{"formula": "ordered Mg0.5Zn0.5CN2", "sg": "No. 166", "xc": "evGW0@r2SCAN", "computed min. direct gap [eV]": 5.466}
{"formula": "LaTaN2O", "sg": "Fmmm", "case": "-1.5% uniaxial strain along [100]", "xc": "PBEsol", "computed min. direct gap [eV]": 0.787, "lab value": "unstrained LaTaN2O (alloy, Imma): band gap 2.0 eV (optical measurement)"}
{"formula": "1T-PtS2", "sg": "P-3m1", "case": "+3% biaxial strain in the (10-10) plane, other dimensions held", "xc": "LMBJ", "computed min. direct gap [eV]": 1.488}
{"formula": "ordered GaSe0.5S0.5", "sg": "No. 10", "case": "-0.5% uniaxial strain along [010]", "xc": "PBE0", "computed min. direct gap [eV]": 3.168}
{"formula": "TlPbCl3", "sg": "No. 62", "case": "on the lattice of TlPbBr3", "xc": "evGW0@PBEsol", "remark": "doubtful: a control may not isolate what it is meant to, or may not be quite as described", "computed min. direct gap [eV]": 4.716}
{"formula": "NaCu3S2", "sg": "No. 166", "xc": "HSE06", "remark": "doubtful", "computed min. direct gap [eV]": 0.895}
{"formula": "ordered NaBr0.5I0.5", "sg": "No. 123", "xc": "PBEsol", "computed min. direct gap [eV]": 3.753}
{"formula": "Ba2Mg2As2O", "sg": "No. 139", "xc": "SCAN0", "computed min. direct gap [eV]": 1.908}
{"formula": "ScInS2", "sg": "No. 160", "case": "at 2 GPa", "xc": "HSE06", "computed min. direct gap [eV]": 2.075}
{"formula": "SnSi5", "sg": "No. 13", "case": "on the lattice of GeSi5", "xc": "SCAN0", "computed min. direct gap [eV]": 1.392}
{"formula": "Pb3Nb2O8", "sg": "No. 166", "xc": "HSE06", "computed min. direct gap [eV]": 4.390, "harmonic average of the effective mass of holes over crystal directions [m₀]": 0.866}
{"formula": "HfSnS4", "sg": "No. 12", "case": "+3% biaxial strain in the (100) plane", "xc": "r2SCAN+D3(BJ)", "computed min. direct gap [eV]": 0.574}